Computed values

## MgZnPtO$_4$ (P4$_1$22, No. 91)
r²SCAN results
bulk elastic modulus: 172 GPa

## CaAl$_9$TiO$_{15}$(BO$_3$) (P6$_3$/m, No. 176)
r²SCAN results
bulk elastic modulus: 220 GPa

## LaRh$_3$Sb$_2$ (C2/m, No. 12)
r²SCAN results
bulk elastic modulus: 138 GPa

## GaCrO$_3$ (C2/m, No. 12)
r²SCAN results
bulk elastic modulus: 183 GPa

## Sr5Ti5O13 (P4/m)
r²SCAN results
bulk elastic modulus: 138 GPa

## Mg$_8$In (C2/m, No. 12)
r²SCAN results
bulk elastic modulus: 41 GPa

## MnCu$_5$ (C2/m, No. 12)
r²SCAN results
bulk elastic modulus: 145 GPa

## NdGaO3 (Pnma)
r²SCAN results
bulk elastic modulus: 187 GPa
expt.: bulk modulus = 190 GPa (77 K, ultrasonic elastic constants)

## Ti$_4$ZnIn$_3$ (P4/mmm, No. 123)
r²SCAN results
bulk elastic modulus: 103 GPa

## Ca$_5$Si$_2$N$_6$ (C2/c, No. 15)
r²SCAN results
bulk elastic modulus: 105 GPa

## Sc$_4$OsPt$_3$ (P4/mmm, No. 123)
r²SCAN results
bulk elastic modulus: 157 GPa

## Li$_7$SbO$_6$ (R3, No. 146)
r²SCAN results
bulk elastic modulus: 98 GPa

## ZnCoF$_6$ (R-3, No. 148)
r²SCAN+U results
bulk elastic modulus: 44 GPa

## SrAg$_3$F$_6$ (P2$_1$/c, No. 14)
r²SCAN results
bulk elastic modulus: 59 GPa

## Hf3SnC (Cmcm)
r²SCAN results
bulk elastic modulus: 144 GPa

## Zn$_2$As$_2$O$_7$ (zinc pyroarsenate) (C2/c, No. 15)
r²SCAN+rVV10 results
bulk elastic modulus: 79 GPa

## Pd$_8$Ge (I4/mmm, No. 139)
r²SCAN+rVV10 results
bulk elastic modulus: 194 GPa

## CuGaAl$_4$Se$_8$ (P-42m, No. 111)
r²SCAN results
bulk elastic modulus: 45 GPa

## LaMgCu$_2$ (P6$_3$/mmc, No. 194)
r²SCAN results
bulk elastic modulus: 58 GPa

## PbAu$_2$F$_8$ (P-1, No. 2)
r²SCAN+rVV10 results
bulk elastic modulus: 37 GPa

## A15 Zr3Au (Pm-3n)
r²SCAN+rVV10 results
bulk elastic modulus: 128 GPa

## CaHf$_4$N$_5$ (I4/m, No. 87)
r²SCAN results
bulk elastic modulus: 247 GPa

## FeSb$_3$O$_7$ (P2$_1$, No. 4)
r²SCAN results
bulk elastic modulus: 85 GPa

## MoMn$_3$B$_4$ (Pmm2, No. 25)
r²SCAN results
bulk elastic modulus: 254 GPa

## Ba6Mg11F34 (P-1)
r²SCAN results
bulk elastic modulus: 67 GPa

## Cr3Si-type Mo$_3$Al
r²SCAN results
bulk elastic modulus: 236 GPa

## Sc$_3$AsS$_2$ (P-3m1, No. 164)
r²SCAN results
bulk elastic modulus: 99 GPa

## Ni7PtGe8 (P-1)
r²SCAN results
bulk elastic modulus: 150 GPa

## SnGeO$_4$ (I4$_1$md, No. 109)
r²SCAN+rVV10 results
bulk elastic modulus: 225 GPa

## Li$_2$HgBi (I4/mmm, No. 139)
r²SCAN+rVV10 results
bulk elastic modulus: 38 GPa